At the HSE06 level, HgCd3GeTe6 (space group P-421m) shows an E_f of -0.38 eV atom⁻¹.
At the r²SCANh level, Hf₂(CN₂)F₆ (space group Cmmm) shows a net magnetic moment μ of 0.00 μ_B/atom.
Measurements on SrPbO3 (Pnma) find a formation enthalpy of -949.4 kJ/mol, or -1.968 eV/atom (powder, 298.15 K, isoperibol solution calorimetry in 6M HCl). At the HSE06 level, orthorhombic SrPbO3 (space group Pnma) shows an E_f of -1.71 eV atom⁻¹.
At the Boltzmann equation in r²SCAN+rVV10 level, ordered HgAs₀.₇₅P₁.₂₅ (space group P1) shows a proportion of κL due to wave-like phonon tunnelling at 300 K (Boltzmann equation, r2SCAN) of 4.32 %, a κL anisotropy (max/min) at 300 K from the r²SCAN phonon BTE of 1.36, a minimum principal component of κph(300 K) from the BTE at the r²SCAN level of 1.13 W/(m·K), a r2SCAN BTE mode-averaged phonon linewidth normalized by frequency at 300 K of 1.48 % and a mean κ_lat at T = 300 K obtained by solving the phonon Boltzmann equation with r2SCAN force constants of 1.29 W/(m·K).